- TiMo$_5$ intermetallic (space group P2/m), (100) face, 5.5-Å-thick slab: DFT-PBE density of states within about 0.2 eV of the Fermi energy 1.173 states/eV per atom
- ZrTiSe4 (space group P2/m), sheet, 2 layers: PBE+D3(BJ) (remark: doubtful) density of states within about 0.2 eV of the Fermi energy 0.169 states/eV per atom
- ordered Hf$_{0.5}$Zr$_{0.5}$S$_{1.5}$Te$_{0.5}$ (space group Cm): DFT (LDA) (remark: doubtful) density of states within about 0.2 eV of the Fermi energy 0.117 states/eV per atom
- MnP-type PtGe, (010) face, 7.4-Å-thick slab: DFT (LDA) density of states within about 0.2 eV of the Fermi energy 0.407 states/eV per atom
- face-centered cubic Ag: DFT-PBE density of states within about 0.2 eV of the Fermi energy 0.259 states/eV per atom, average Fermi velocity 14.42 10⁵ m/s
- MnP-type NiSi (space group Pnma), (001) face, 8.3-Å-thick slab: DFT (LDA) density of states within about 0.2 eV of the Fermi energy 0.434 states/eV per atom
- ordered Si$_{1.5}$Ge$_{0.5}$C (space group I$\bar{4}$m2), (100) face, 9.8-Å-thick slab: PBE+D3(BJ) density of states within about 0.2 eV of the Fermi energy 0.134 states/eV per atom
- hcp Fe, (0001) face, 5.8-Å-thick slab: DFT-PBEsol (remark: doubtful) density of states within about 0.2 eV of the Fermi energy 1.244 states/eV per atom
- IrCo$_6$ intermetallic (space group R$\bar{3}$): DFT-PBEsol density of states within about 0.2 eV of the Fermi energy 1.477 states/eV per atom, spin polarization ratio near the Fermi energy -30.13 %, highest spin moment of any atom 1.515 Bohr magnetons
- TiGeSi (space group C2/c), (110) face, 7.6-Å-thick slab: DFT (r2SCAN) density of states within about 0.2 eV of the Fermi energy 0.550 states/eV per atom
- B2 RuAl (space group Pm-3m), (110) surface, 6.4 Å film: DFT-PBE density of states within about 0.2 eV of the Fermi energy 0.983 states/eV per atom
- Cu, thin film exposing the (0001) face, ca. 13 Å thick, outermost copper exchanged for palladium: DFT-PBE density of states within about 0.2 eV of the Fermi energy 0.415 states/eV per atom
- hafnium tantalum silicide (HfTaSi) (space group Ima2): rev-vdW-DF2 density of states within about 0.2 eV of the Fermi energy 0.528 states/eV per atom
- CoNi2Si6 (space group Immm), (100) surface, 7.6 Å film: DFT (r2SCAN) density of states within about 0.2 eV of the Fermi energy 0.258 states/eV per atom
- TiTaSi4 (space group Amm2), (010) surface, 7.1 Å film: BLYP density of states within about 0.2 eV of the Fermi energy 0.491 states/eV per atom
- half-Heusler NiZnSb: DFT-PBEsol density of states within about 0.2 eV of the Fermi energy 0.371 states/eV per atom, average Fermi velocity 8.587 10⁵ m/s
- CaLi2 (space group I4/mmm), (100) surface, 5.7 Å film: DFT-PBE density of states within about 0.2 eV of the Fermi energy 0.989 states/eV per atom
- NbW2Mo2 (space group Cm): DFT-PBE density of states within about 0.2 eV of the Fermi energy 0.466 states/eV per atom
- hafnium tantalum niobium carbide (HfTa$_2$NbC$_4$) (space group C2/m), (010) face, 4.8-Å-thick slab: DFT-PBEsol density of states within about 0.2 eV of the Fermi energy 0.575 states/eV per atom
- VPt$_2$ intermetallic, thin film exposing the (001) face, thickness t ≈ 13 Å: r²SCAN+rVV10 density of states within about 0.2 eV of the Fermi energy 1.101 states/eV per atom
- MoSi2-type Hf$_2$Cu: DFT (r2SCAN) density of states within about 0.2 eV of the Fermi energy 0.463 states/eV per atom, average Fermi velocity 3.946 10⁵ m/s
- PtAu intermetallic (space group P4/mmm), (101) face, 3.7-Å-thick slab: DFT-PBEsol density of states within about 0.2 eV of the Fermi energy 1.348 states/eV per atom
- PtPd intermetallic (space group C2/m), (100) face, 18.2-Å-thick slab: DFT-PBEsol density of states within about 0.2 eV of the Fermi energy 2.095 states/eV per atom
- orthorhombic MnP: DFT-PBE density of states within about 0.2 eV of the Fermi energy 0.519 states/eV per atom, spin polarization ratio near the Fermi energy -49.68 %, highest spin moment of any atom 1.434 Bohr magnetons; vs experimental value: ordered moment = 1.3 μB (for Mn)